Calculated properties

We ran HSE03 on orthorhombic CdHgZn₃Se₅ (Imm2) (+3% (001) biaxial strain) and found that its calculated lowest direct band-gap energy E_dir is 1.283 eV.
When tetragonal Sr₂SiPtO₆ (I4/m) is calculated with N12-SX, the calculated lowest direct band-gap energy E_dir is 2.238 eV.
When W3MoS8 (Imm2) (at 8 GPa) is calculated with GFN1-xTB (tight binding), the calculated lowest direct band-gap energy E_dir is 1.705 eV. When Mo0.25W0.75S2 (alloy, P63/mmc) is measured, the optical gap is 1.9 eV (1 layer, reflectance contrast at room temperature).
When MgZn5S6 (C222) (-1% uniaxial strain along [001]) is calculated with evGW0@PBEsol, the calculated lowest direct band-gap energy E_dir is 3.720 eV and the median of the energy distribution of optical transitions is 7.834 eV.